Li4CuCl5 in I4/m by r²SCAN+rVV10 -> magnetic moment per atom 0.00 μB per atom
ZnSe with 48% ZnS, doped with 10^17.55 cm⁻³ Li, grown at 1000 °C with anion share 1 by VASP (PBEsol) -> common logarithm of the number of holes per cubic centimeter 17.78, log₁₀ of the solubility C$_{sol}$ in cm⁻³ 20.76, μ − μ$_{sat}$ -1.15 eV
Bi$_2$Pb$_3$Au$_{12}$Ca in P3m1 by r2SCAN -> volume 21.5 A^3/atom
NaGaTe2 in I-42d by r²SCAN+rVV10 -> mass per unit volume 4.39 g/cm³, decomposition energy ΔE$_d$ (compound minus competing phases) 19 meV/atom, atomisation energy per atom 2.98 eV atom⁻¹
GaN: GaN with 1 Mg, 2 O and 1 H added, and 1 N removed, in charge state −2, structure 14b570 by r2SCAN -> net change in energy since the start -1.04 eV
Cl–Si–Si–Cl dimers at −1% strain by VASP (PBE, half hole) -> Si 2p core-level shift of the left atom 0.81 eV, Si 2p CLS (right atom) 0.81 eV
KI in P6$_3$/mmc by r²SCAN+rVV10 -> magnetic moment per atom 0.00 μB per atom
SnSe with 35% SnS, doped with 10^19.86 cm⁻³ Na, grown at 480 °C with anion share 1 by our DFT code (r²SCAN) -> common logarithm of the number of holes per cubic centimeter 20.07, common logarithm of the compensating charge per cubic centimetre 14.13, log₁₀ of the solubility C$_{sol}$ in cm⁻³ 20.38, μ − μ$_{sat}$ -0.164 eV
Tl$_3$SbS$_3$ in R3m by r²SCAN+rVV10 -> mass per unit volume 7.13 g/cm³, atomisation energy per atom 3.15 eV atom⁻¹
zinc-blende ZnS in F-43m by r2SCAN -> ε$_{elec}$ from r2SCAN 5.43; vs measured: electronic permittivity 5 (zincblende)
YPd2Cu2Ag in Imm2 by r2SCAN -> magnetic moment per atom 0.00 μB per atom
SnSr$_2$Se$_3$ in Imm2 by HSE06 -> calculated smallest direct band-gap energy E$_g$,dir 2.33 eV
ZrGeSi2 in Cmcm by r2SCAN -> mass per unit volume 5.01 g/cm³, decomposition energy ΔE$_d$ (compound minus competing phases) 59 meV/atom, atomisation energy per atom 5.16 eV atom⁻¹, DOS(E$_F$) 0.16 per eV per atom
B19 PtV in Pmma by PBE -> volume 14.4 A^3/atom; vs measured: PtV (P4/mmm): volume 14.08 Å³/atom (diffraction)
IrScSr$_2$Sb$_2$ in P$\bar{4}$m2 by r²SCAN+rVV10 -> formation energy from the elements -0.89 eV atom⁻¹
SnS doped to 10^18.4 cm⁻³ with sodium and grown at 375 °C with the anion chemical potential a fraction 1 of the way from the anion-poor to the anion-rich limit by VASP (PBEsol) (remark: an upper limit) -> common logarithm of the compensating charge per cubic centimetre 12